Computed values

1. CdMg3Ge2Si2N8 (P1): mBJ hole mass (harmonic mean over directions) 1.351 m_e
2. MnTe (P6_3/mmc), [0001]–[11-20] shear strain: +2.25%: DFT-PBEsol mean Fermi velocity 3.386 10⁵ m/s, largest spin moment on one atom 3.745 μB, energy relative to the unstrained cell 1.133 meV/atom, shear stress 0.742 GPa; vs measured: unstrained MnTe (NiAs type, P63/mmc): ordered moment 5 μB (for Mn)
3. AlNi3LiO5 (C2/m): PBE+U largest spin moment on one atom 1.770 μB
4. WTaN2 (Pmm2), +1.5% biaxial strain parallel to (001), zero out-of-plane strain: DFT-PBEsol computed band gap 0.00 eV
5. Re2AuNaO8 (I-4): DFT-PBEsol density 7.291 g/cm³, mean distance to the nearest neighbour 1.865 Å, lattice constant a 5.390 Å, lattice constant c 11.29 Å, mean distance from the Na site to its 4 nearest neighbours 2.454 Å
6. GeSi4C4Sn (Imm2): GFN1-xTB (tight binding) volume 13.2 Å³ per atom
7. B6O (R-3m), under uniaxial strain of -1.5% in the [0001] direction: DFT-r2SCAN mean transverse strain 0.104 %
8. Tm3Co2Si3 (Cmcm): DFT-PBE formation energy -0.77 eV per atom
9. Al2CoRu (Fm-3m), under uniaxial strain of -1.6% in the [111] direction: DFT-PBE lowest optical phonon at the zone centre (negative if imaginary) 213.6 cm⁻¹
10. Ti2ZrHfBa4O12 (I4/mmm), under biaxial strain of +1% in the (001) plane: DFT-PBE computed smallest direct gap 2.366 eV
11. BePt2Si (Fm-3m), in the unit cell of Pt2BeGa: DFT-r2SCAN density of states within about 0.2 eV of the Fermi level 0.416 states/eV per atom, mean Fermi velocity 7.956 10⁵ m/s
12. PbRuSr2O6 (P4/mmm): SevenNet-l3i5 (machine-learned potential) lowest optical phonon at the zone centre (negative if imaginary) -175.2 cm⁻¹
13. BiAlSr2O6 (Fm-3m), in the unit cell of Sr2AlTaO6: DFT (LDA) computed smallest direct gap 0.505 eV
14. TaScH2 (Pmmm), under biaxial strain of -1.5% in the (001) plane: PET-OMat-S (machine-learned potential) energy relative to the unstrained cell 2.926 meV/atom, mean in-plane stress, positive in tension -2.840 GPa
15. Ti2SrBaO6 (P4/mmm), under biaxial strain of -1.5% in the (001) plane: DFT (LDA) volume 11.7 Å³ per atom
16. NbTi4N5 (R-3m): DFT-PBE (remark: doubtful: it includes the strain energy of another functional's geometry) formation energy -1.56 eV per atom
17. PbSiC2 (P6_3mc): DFT-PBE volume 14.4 Å³ per atom
18. ordered In0.8Al0.2As (R3m): optB88-vdW volume 28.6 Å³ per atom
19. Ga3Al3As5Sb (Cm), -1% biaxial strain in the (001) plane: DFT-r2SCAN lattice constant a 20.93 Å, lattice constant b 4.031 Å, lattice constant c 7.068 Å, density 4.637 g/cm³, mean distance to the nearest neighbour 2.455 Å, shortest distance from Sb to its first shell of neighbours 2.572 Å
20. Sc2YLaO6 (P-3m1), under biaxial strain of -1% in the (0001) plane: DFT-PBE volume 14.3 Å³ per atom
21. GaAs: Tersoff (force field) Vickers hardness (empirical estimate) 5.831 GPa, longitudinal speed of sound in a polycrystal 4.848 km/s, transverse speed of sound in a polycrystal 2.694 km/s, elastic Debye temperature 316.1 K; vs measured: Knoop hardness 750 kgf/mm² (50 g load), longitudinal speed of sound 5150 m/s, transverse speed of sound 3.35 km/s (single crystal, 300 K, piezoelectrically active shear mode), Debye temperature 355 K (zincblende)
22. ordered Ti0.5Hf0.5 (Pmm2), in the unit cell of TiNb: DFT-PBEsol mean distance to the nearest neighbour 2.690 Å, mean distance from the Hf site to its first shell of neighbours 2.959 Å
23. SnRh (P6_3/mmc): PET-OMat-S (machine-learned potential) volume 19.6 Å³ per atom; vs measured: SnRh (P213): volume 16.90 Å³/atom (diffraction)
24. Ti4Ga3Al (Pmmm): DFT-PBEsol lattice constant a 2.782 Å, lattice constant b 5.548 Å, lattice constant c 7.903 Å, density 5.821 g/cm³, mean distance to the nearest neighbour 2.768 Å